| Formula | Space group | System | Method | Result | experimental value |
|---|---|---|---|---|---|
| Ti2TaNb5 | P42/mmc | keeping the Ti2TaMo5 lattice | r²SCAN | average nearest-neighbor distance 2.741 Å; mean distance d_avg of the 8 nearest atoms from the Nb site 2.744 Å | - |
| MnAs2O6 | P-31m | - | MS2 | net magnetization 0.6 μB/atom | - |
| Mg3Cd3Se2Te4 | P3m1 | - | GGA-PBEsol | lowest optical phonon frequency at Γ (imaginary shown as negative) 23.25 cm^-1 | - |
| RbCo2Se2 | I4/mmm | - | GGA-PBEsol | density of states within about 0.2 eV of the Fermi energy 0.812 states/eV per atom; spin polarization near the Fermi level 34.32 %; maximum site-projected spin moment 0.783 Bohr magnetons; MAE per atom (> 0 for easy axis) -0.216 meV/atom; magnetocrystalline anisotropy energy density (positive for an easy axis) -1.746 MJ/m³; orbital magnetic moment of the most magnetic element 0.019 Bohr magnetons | ordered moment 0.59 μB (single crystal, for Co, SQUID-VSM magnetisation) |
| C3H20N4O10 | Fmm2 | at 2 GPa | r2SCAN+D3(BJ) | CBM effective mass 0.63 m₀ | - |
| CoPtSi | P4/nmm | uniaxial [001] strain of -0.75% | GGA-PBEsol | calculated Eg 0.0 eV | - |
| RuTaO4 | P2/c | - | GGA-PBEsol | density of states within about 0.4 eV of the Fermi energy 0.461 states/eV per atom; spin polarization near the Fermi level -47.35 %; maximum site-projected spin moment 0.666 Bohr magnetons | - |
| CoAg2Cu2 | I4/mmm | - | GGA-PBEsol | Hill shear modulus 45.24 GPa; E_VRH 123.4 GPa; elastic constant C11 226.2 GPa; elastic constant C12 92.91 GPa; elastic constant C13 140.2 GPa; elastic constant C33 160.3 GPa | - |